Computed values

With PBEsol, we obtain for beta-cristobalite silicon dioxide (space group I-42d) ((001) biaxial strain, ε_∥ = +2%, ε_⊥ = 0) a mean electron mass of 0.56 m_e. In experiments on SiO2 (amorphous), the electron mass is 0.5 m_e (film, tunnelling effective mass, thermally grown thin oxide, Fowler-Nordheim tunnelling).

With LDA, we obtain for Zn₂HgS₃ (space group P3m1) a mean electron mass of 0.10 m_e.

With PBE, we obtain for Mg₂CaAs₂ (space group P-3m1) a mean electron mass of 0.37 m_e.

With PBEsol, we obtain for beta-silicon carbide a mean electron mass of 0.29 m_e. As measured, SiC (F-43m) has an electron mass of 0.31 m_e (zincblende).

Calculations on w-boron nitride (at p = 10 GPa) with PBE yield a mean electron mass of 0.41 m_e.

Calculations on zinc-blende ZnTe with PBE yield a mean electron mass of 0.08 m_e. Experiment gives ZnTe (F-43m) an electron mass of 0.13 m_e.

With LDA (VWN), we obtain for ZnBeS₂ (space group P3m1) (ε_[0001] = +2%, uniaxial) a mean electron mass of 0.48 m_e.

Calculations on ZnMgSSe (space group P3m1) (at p = 3 GPa) with LDA yield a mean electron mass of 0.17 m_e.

With BLYP, we obtain for ScAlN2 (space group R3m) (+1.6% uniaxial strain along [1-100], other dimensions held) (remark: doubtful: the k-points may have missed a band edge, or a crossing of bands) a mean electron mass of 1.73 m_e.

Calculations on K₂HF (space group P4/mmm) with r²SCAN+rVV10 (remark: doubtful) yield a mean electron mass of 0.75 m_e.

Calculations on zinc-blende ZnSe (space group F-43m) (ε_biax = +1.5% in the (001) plane) with PBEsol yield a mean electron mass of 0.09 m_e. In the lab, unstrained ZnSe (zincblende, F-43m) shows an electron mass of 0.14 m_e (300 K).

Calculations on AlInO₃ (space group R3m) ((0001) biaxial strain, ε_∥ = +2.4%, ε_⊥ = 0) with PBEsol yield a mean electron mass of 0.24 m_e.

With rVV10, we obtain for BeLiPS₄ (space group I-4) a mean electron mass of 1.28 m_e.

With AM05, we obtain for chalcopyrite-type LiPN₂ (ε = +2% along [100], all other strain components zero) a mean electron mass of 0.46 m_e.

Calculations on PtHfSi (space group F-43m) with vdW-DF-C09 yield a mean electron mass of 1.02 m_e.

With PBEsol, we obtain for RbSe₃Cl (space group R3m) a mean electron mass of 1.44 m_e.

Calculations on rhombohedral BaTiO3 (space group R3m) (+1.5% uniaxial strain along [0001]) with PBE yield a mean electron mass of 1.06 m_e. As measured, unstrained BaTiO3 (P4mm) has an electron mass of 6.5 m_e.

Calculations on NiTiSi (space group F-43m) with PBEsol yield a mean electron mass of 0.85 m_e.

With PBE, we obtain for potassium tetrafluoropalladate(II) (space group P4/mmm) (remark: doubtful) a mean electron mass of 2.63 m_e.

With PBE, we obtain for CuInS2 (space group R-3m) a mean electron mass of 0.20 m_e. In experiments on CuInS2 (I-42d), the electron mass is 0.16 m_e.

With LDA, we obtain for Cs2AgSbCl6 double perovskite (space group Fm-3m) a mean electron mass of 0.34 m_e.

With GFN1-xTB (tight binding), we obtain for B₄PN₃ (space group Cm) a mean electron mass of 1.95 m_e.

Calculations on periclase (magnesia) (shear strain of +4.5% between the [001] and [110] directions) with PBE+D3(BJ) yield a mean electron mass of 0.35 m_e.

Calculations on rock-salt barium sulphide (space group Fm-3m) (ε_biax = -1% in the (001) plane) with r²SCAN+D3(BJ) (remark: doubtful) yield a mean electron mass of 0.42 m_e.

With WC, we obtain for wurtzite GeC (space group P63mc) a mean electron mass of 0.34 m_e.

With PBEsol, we obtain for InBN₂ (space group P-4m2) a mean electron mass of 0.16 m_e.

Calculations on AlGa₂Sb₃ (space group I-4m2) with RPBE+D3 yield a mean electron mass of 0.04 m_e.

Calculations on Ga2InN3 (space group P3m1) with PBE+SOC yield a mean electron mass of 0.06 m_e.

With PBE, we obtain for AlB2N2P (space group I-4m2) (+2.4% biaxial strain in the (001) plane) a mean electron mass of 0.38 m_e.

Calculations on reidite (zirconium orthosilicate) (space group I4₁/a) with SCAN (remark: doubtful) yield a mean electron mass of 3.68 m_e.

With PBEsol, we obtain for MgZnO2 (space group P3m1) a mean electron mass of 0.24 m_e.

Calculations on delafossite RhCuO₂ (space group R-3m) with PBEsol yield a mean electron mass of 0.53 m_e.